Calculated properties

KZnSb (space group P63mc) | WC (remark: doubtful: it includes the strain energy of another functional's geometry) | heat of formation: -0.28 eV per atom
W2Re2S4TeSe3 (space group #6), at 0.5 GPa | PBE | mean density of states in a window of roughly ±0.4 eV centred on EF: 0.388 states/eV per atom
tin(IV) oxide (space group #137) | PET-OMat-S (machine-learned potential) (remark: doubtful: the cell is unstable against strain in DFT) | second-order elastic constant C11: 229.3 GPa | second-order elastic constant C12: 236.9 GPa | second-order elastic constant C13: 68.45 GPa | second-order elastic constant C33: 165.2 GPa | second-order elastic constant C44: -23.86 GPa
ordered MoS1.5Se0.5 (space group #156), (0001) biaxial strain, ε = +3% | WC (remark: doubtful: the gap is so narrow that the bands may be inverted) | average electron effective mass: 0.58 mₑ
Mg2ZnSTe2 (space group #156) | PBEsol | direction-averaged hole mass mh (harmonic mean): 0.340 mₑ
PbCrF5 (space group #14) | r²SCAN | maximum local spin moment: 2.860 μB
CdMg3SeTe3 (space group P4/mmm) | PET-OMat-S (machine-learned potential) | GH: 30.46 GPa | Hill Young's modulus EH: 76.51 GPa | second-order elastic constant C11: 98.09 GPa | second-order elastic constant C12: 30.23 GPa | second-order elastic constant C13: 29.20 GPa | second-order elastic constant C33: 96.29 GPa
SrAl2SnO6 (space group P-3m1) | MACE-MPA-0 (machine-learned potential) | bulk elastic modulus: 147 GPa
Ti2Ni2Cu2Al9 (space group #156) | PBEsol | mean density of states in a window of roughly ±0.4 eV centred on EF: 0.471 states/eV per atom | GH: 63.64 GPa | Hill Young's modulus EH: 160.8 GPa | second-order elastic constant C11: 194.9 GPa | second-order elastic constant C12: 83.27 GPa | second-order elastic constant C13: 61.23 GPa
WMoS3Se (space group P3m1), -4.5% uniaxial strain along [0001] | r²SCAN | calculated electronic band gap: 0.45 eV
NiFe5Pt2 (space group #65) | MACE-MPA-0 (machine-learned potential) | bulk elastic modulus: 179 GPa
TiTaAg2 (space group #123) | PBEsol | magnetic moment: 0.00 μB per atom
Ge2Bi2Te5 (space group #160) | rev-vdW-DF2 | a-axis lattice constant: 4.288 Å | unit-cell parameter c: 53.99 Å | mass density: 6.962 g/cm^3 | nearest-neighbor distance averaged over all atoms: 2.990 Å | minimum first-shell coordination distance d_min of Ge: 2.848 Å | longest Ge bond length in the first coordination shell: 2.857 Å; vs observed: Ge2Bi2Te5 (trigonal, P-3m1): density = 7.244 g/cm³ (from X-ray cell)
WVS4 (space group #164), (0001) biaxial strain, ε = -1% | PBE+D3(BJ) | average volume per atom: 16.6 Å3/atom
SiGe3O8 (space group Pmmm) | PBE | calculated electronic band gap: 2.02 eV
CdZn3S3Se (space group #6), (001) biaxial strain, ε = +0.5% | Stillinger-Weber (force field) | E_strain: 0.438 meV/atom | average in-plane normal stress (+ tensile, − compressive): 0.646 GPa
MoRuSe2Te2 (space group #10) | PBE | a-axis lattice constant: 5.545 Å | b-axis length: 3.651 Å | unit-cell parameter c: 6.468 Å | mass density: 7.747 g/cm^3 | nearest-neighbor distance averaged over all atoms: 2.567 Å | angle β between the conventional lattice vectors a and c: 92.83 deg
Co7Ni (space group Pmm2), -1.5% biaxial strain in the (001) plane | LDA | mean density of states in a window of roughly ±0.2 eV centred on EF: 0.816 states/eV per atom | spin polarization P close to the Fermi level: -63.22 % | maximum local spin moment: 1.646 μB
dirubidium selenide (space group #194), at 0.5 GPa | PET-OMAD-S (machine-learned potential) | average volume per atom: 33.8 Å3/atom; vs observed: Rb2Se (Fm-3m) at ambient pressure: volume = 42.97 Å³/atom (diffraction)
TiVWGe6 (space group #3) | PBE | heat of formation: -0.18 eV per atom
InGa2PBi2 (space group #119), under uniaxial strain of +1% in the [100] direction | PBEsol | unit-cell parameter c: 18.75 Å | mass density: 6.636 g/cm^3 | nearest-neighbor distance averaged over all atoms: 2.618 Å | minimum first-shell coordination distance d_min of Ga: 2.480 Å | longest Ga bond length in the first coordination shell: 2.709 Å | mean transverse strain ε_trans: -0.352 %
GeBi3GaTe7 (space group #156) | PBEsol | mean density of states in a window of roughly ±0.4 eV centred on EF: 0.297 states/eV per atom
ordered NbP0.5As0.5 (space group #187) | PBEsol | mean density of states in a window of roughly ±0.2 eV centred on EF: 0.413 states/eV per atom | Fermi-surface average of vF: 3.020 10⁵ m/s
TiCr3Al2C2 (space group #156) | PBEsol | average volume per atom: 11.4 Å3/atom